According to revTPSS, Mo3WTe8 [Imm2] has a calculated smallest direct gap of 0.941 eV.
At the HSE06@PBE level, ordered CdS0.8Se0.2 [Imm2, orthorhombic] shows a calculated smallest direct gap of 1.789 eV.
At the PBE0 level, LaSc3N4 [Cmmm, orthorhombic] (on the lattice of YSc3N4) shows a calculated smallest direct gap of 1.325 eV.
According to GGA-PBE, ordered Si0.5Ge0.5 [Pmm2, orthorhombic] (-1.5% biaxial strain in the (001) plane) has a calculated smallest direct gap of 0.747 eV.
At the HSE06@PBE level, GeSi2N4 [P21/m, monoclinic] (-0.8% biaxial strain in the (001) plane) shows a calculated smallest direct gap of 5.205 eV.
At the r2SCAN+D3(BJ) level, AlPS2Te2 [C2, monoclinic] (-1.5% biaxial strain in the (001) plane) shows a calculated smallest direct gap of 0.695 eV.
According to HSE06@PBE, LiBiO2 [R-3m, rhombohedral] has a calculated smallest direct gap of 2.486 eV.
At the GGA-PBEsol level, ordered Mg0.5Zn0.5O [Cm, monoclinic] (-2.4% uniaxial strain along [010]) shows a calculated smallest direct gap of 1.702 eV. Experimentally, Mg0.5Zn0.5O (alloy, P63mc) has a band gap of 4.5 eV (film).
At the LAK level, ordered Sn0.25Si0.75O2 [C2, monoclinic] (on the lattice of GeSi3O8) shows a calculated smallest direct gap of 4.258 eV.
According to WC, inverse perovskite lithium barium fluoride has a calculated smallest direct gap of 6.636 eV. In experiments on it, the band gap is 9.8 eV.
According to HSE, a freestanding sheet of ordered TiS0.5Se1.5 (on the lattice of Sn2SSe3) has a calculated smallest direct gap of 1.508 eV.
According to HSE06@PBE, LiH4GaO4 [P2/m] has a calculated smallest direct gap of 5.240 eV.
According to HSE06@PBE, MgCd5S3Se3 [P3m1, trigonal] has a calculated smallest direct gap of 1.671 eV.
According to HSE, AlB2N3 [P63/mcm, hexagonal] has a calculated smallest direct gap of 4.260 eV.
According to HSE, β-MoSi2 [P6222] has a calculated smallest direct gap of 1.107 eV.
According to HSEsol, ScGaS3 [P3m1, trigonal] (at 0.5 GPa) has a calculated smallest direct gap of 2.304 eV.
At the r²SCAN level, β-Si3N4 [P63/m] shows a calculated smallest direct gap of 5.179 eV. As measured, Si3N4 (cubic spinel, Fd-3m) has a band gap of 4.8 eV (powder, soft X-ray absorption and emission spectroscopy).
According to r²SCAN, MoSeTe [P-6m2, hexagonal] has a calculated smallest direct gap of 0.569 eV.
At the HSE level, a sheet of SnZrS2Se2 (remark: doubtful: the gap is so narrow that the bands may be crossed or inverted) shows a calculated smallest direct gap of 0.872 eV.
According to GW (G₀W₀@PBEsol), K2AuAs [Cmcm, orthorhombic] has a calculated smallest direct gap of 1.564 eV.
According to r²SCAN, TaNbAs2O10 [Pm, monoclinic] has a calculated smallest direct gap of 1.881 eV.
At the r²SCAN level, Sn3Si5 [Pm] (on the lattice of Ge3Si5) (remark: doubtful: the gap is so narrow that the bands may be crossed or inverted) shows a calculated smallest direct gap of 0.141 eV.
At the TPSS level, Hf4Sn2SiGeO16 [P-4m2, tetragonal] (-0.8% uniaxial strain along [110]) shows a calculated smallest direct gap of 3.495 eV.
At the GGA-PBEsol level, a sheet of WSe2 shows a calculated smallest direct gap of 1.692 eV.